{"compound": "CoNiIr3In2", "space_group": "P3", "method": "r2SCAN", "remark": "the magnetic order is undecided", "maximum local magnetic moment [μ_B]": 2.11, "saturation magnetic polarisation J_s [T]": 0.25, "spin polarization ratio at the Fermi energy (absolute value) [%]": 8, "energy gain of the FM state over the most stable alternative spin configuration [meV per magnetic atom]": 1}
{"compound": "PrCd3O5", "space_group": "P-6m2", "method": "r2SCAN", "remark": "4f moments left out; the magnetic order is undecided", "maximum local magnetic moment [μ_B]": 0.30, "saturation magnetic polarisation J_s [T]": 0.08, "spin polarization ratio at the Fermi energy (absolute value) [%]": 100, "energy gain of the FM state over the most stable alternative spin configuration [meV per magnetic atom]": 0.0}
{"compound": "Cs5Ge2TeS6", "space_group": "C2/m", "method": "r2SCAN", "magnetization M [Bohr magnetons per atom]": 0.00}
{"compound": "BaMn3S4", "space_group": "Cmc21", "method": "r2SCAN", "heat of formation [eV atom⁻¹]": -1.42}
{"compound": "SnIr2O6", "space_group": "Cmmm", "method": "r²SCAN+rVV10", "maximum local magnetic moment [μ_B]": 0.28, "saturation magnetic polarisation J_s [T]": 0.00, "spin polarization ratio at the Fermi energy (absolute value) [%]": 0.00, "energy gain of the FM state over the most stable alternative spin configuration [meV per magnetic atom]": -5}
{"compound": "SnC", "space_group": "R-3m", "method": "r²SCAN+rVV10", "V/N [Å^3/atom]": 16.3}
{"compound": "Ba3(BO3)2", "space_group": "R-3c", "method": "G0W0 with spin-orbit coupling", "calculated energy gap [eV]": 6.89}
{"compound": "BaTa3Zn5", "space_group": "P-3m1", "method": "r2SCAN", "maximum local magnetic moment [μ_B]": 0.05, "saturation magnetic polarisation J_s [T]": 0.00, "spin polarization ratio at the Fermi energy (absolute value) [%]": 0.00}
{"compound": "Mn2SiO6", "space_group": "P42/mnm", "method": "HSE06", "heat of formation [eV atom⁻¹]": -2.00}
{"compound": "Ba5Ti4Ge(BO3)10", "space_group": "R-3", "method": "r²SCAN+rVV10", "crystal density [g/cc]": 4.33, "formation energy ΔE_cp relative to the most competing phases [meV atom⁻¹]": 17, "E_coh per atom [eV atom⁻¹]": 6.66}
{"compound": "TaFe3", "space_group": "I-42d", "method": "r2SCAN", "heat of formation [eV atom⁻¹]": -0.06}
{"compound": "YRhOsS5", "space_group": "C2/m", "method": "r²SCAN+rVV10", "magnetization M [Bohr magnetons per atom]": 0.00}
{"compound": "HfSnMoTe6", "space_group": "P1", "method": "r²SCAN+rVV10", "crystal density [g/cc]": 7.28, "formation energy ΔE_cp relative to the most competing phases [meV atom⁻¹]": 56, "E_coh per atom [eV atom⁻¹]": 3.90, "electronic density of states at the Fermi level N(E_F) [per eV per atom]": 0.21}
{"compound": "Ca2Os2O7", "space_group": "C2", "method": "HSE06", "calculated E_g (direct) [eV]": 1.68, "lab value": "Ca2Os2O7 (Imma): optical gap 0.24 eV (roughly, a direct gap, at 20 K, by linear extrapolation of optical conductivity, on a polycrystal)"}
{"compound": "VPdAu3", "space_group": "Cm", "method": "r2SCAN", "shear modulus [GPa]": 52, "elastic modulus (E) [GPa]": 140}
{"compound": "Ga8Si", "space_group": "Pmna", "method": "r2SCAN", "V/N [Å^3/atom]": 19.2}
{"compound": "Ag2Bi2O3", "space_group": "P1", "method": "r²SCAN+rVV10", "crystal density [g/cc]": 9.16, "formation energy ΔE_cp relative to the most competing phases [meV atom⁻¹]": 77, "E_coh per atom [eV atom⁻¹]": 3.74}
{"compound": "Ba3MnTa2O9", "space_group": "P-3m1", "method": "r²SCAN+U", "bulk elastic modulus [GPa]": 147}
{"compound": "Zr2TiBi", "space_group": "I4/mcm", "method": "r2SCAN", "magnetization M [Bohr magnetons per atom]": 0.00}
{"compound": "Y2NiSiO6", "space_group": "C2/c", "method": "r²SCAN+U", "remark": "the magnetic order is undecided", "magnetization M [Bohr magnetons per atom]": 0.20}
{"compound": "Ta3Mn3C", "space_group": "I41md", "method": "r2SCAN", "V/N [Å^3/atom]": 14.0}
{"compound": "Co3RhSi2", "space_group": "R-3m", "method": "r2SCAN", "V/N [Å^3/atom]": 11.6}
{"compound": "RhZrTe4", "space_group": "P2/m", "method": "r²SCAN+rVV10", "crystal density [g/cc]": 7.00, "E_coh per atom [eV atom⁻¹]": 4.25, "electronic density of states at the Fermi level N(E_F) [per eV per atom]": 0.473}
{"compound": "BaNi2HfO6", "space_group": "C2/m", "method": "r²SCAN+U", "maximum local magnetic moment [μ_B]": 0.97, "saturation magnetic polarisation J_s [T]": 0.00, "energy gain of the FM state over the most stable alternative spin configuration [meV per magnetic atom]": -68}